formula & space group & case & functional & V/N [Å³/atom] & lab value \\
\hline
ReSSe & R3m & - & PBE+D3(BJ) & 17.8 & - \\
Mg2TiSiO6 & R3 & +2.4% uniaxial strain along [11-20] & rigid-ion Morse (force field) & 9.7 & - \\
Ga$_3$Al$_2$As$_4$Sb & R3m & +1.6% (0001) biaxial strain & DFT-LDA & 23.9 & - \\
W3MoO12 & P4/mmm & - & DFT (PBE) & 14.1 & - \\
ZrSi$_3$C$_2$Ge$_2$ & R3m & at 8 gigapascals & GFN1-xTB (tight binding) & 16.0 & - \\
InSbSe2Te & R3m & -1% biaxial strain in the (0001) plane & MACE-MPA-0+D3(BJ) (machine-learned potential) & 27.4 & - \\
Sn$_4$ZnSe$_5$ & I4/mmm & at 3 gigapascals & PET-OMAD-S (machine-learned potential) & 23.6 & - \\
CaAl2TiO6 & R32 & - & DFT (PBE) & 9.9 & - \\
germanium oxide (GeO$_2$) & C2/c & - & DFT (PBE) & 16.6 & GeO2 (P42/mnm): volume = 9.26 Å³/atom (diffraction) \\
CoMn & Pm$\bar{3}$m & - & TPSS & 11.3 & - \\
Pb$_4$SnSe$_5$ & I4/mmm & - & SevenNet-0 (machine-learned potential) & 29.7 & - \\
dibismuth tetroxide (BiO$_2$) & Fm$\bar{3}$m & - & DFT (PBEsol) & 13.4 & BiO2 (P21/m): volume = 23.80 Å³/atom (298 K, diffraction) \\
tetradymite-type Sb$_2$SeTe$_2$ & - & under uniaxial strain of +0.75% in the [11$\bar{2}$0] direction & SevenNet-0+D3(BJ) (machine-learned potential) & 29.9 & unstrained Sb2SeTe2 (R-3m): volume = 30.32 Å³/atom (302 K, diffraction) \\
BaCaZr$_2$O$_6$ & Imm2 & - & rigid-ion Morse (force field) & 14.0 & - \\
NiAl$_2$ & P$\bar{3}$m1 & - & DFT (PBEsol) & 13.6 & - \\
Cs$_2$AgYI$_6$ & Fm$\bar{3}$m & - & AM05 & 43.3 & - \\
TiSiC$_2$ & P3m1 & - & DFT (PBEsol) & 11.6 & - \\
HfZrS$_3$O & Amm2 & - & DFT (PBE) & 19.8 & - \\
LaTaTe & P4/nmm & at 8 gigapascals & MACE-MPA-0 (machine-learned potential) & 26.6 & - \\
TaNb3P4 & Pm & +0.5% uniaxial strain along [001] & PET-OMAD-S (machine-learned potential) & 16.5 & - \\
CdI2-type rhodium ditelluride & - & - & DFT-LDA & 23.1 & RhTe2 (Pa-3): volume = 22.27 Å³/atom (diffraction) \\
NiIn$_2$O$_4$ & C2 & - & PBE+U & 12.5 & - \\
tantalum(V) oxide (Ta$_2$O$_5$) & Pmm2 & - & r2SCAN meta-GGA & 12.4 & Ta2O5 (Pmmm): volume = 12.73 Å³/atom (diffraction) \\
GaAlN2 & P3m1 & +0.5% uniaxial strain along [1-100] & DFT (PBEsol) & 10.9 & - \\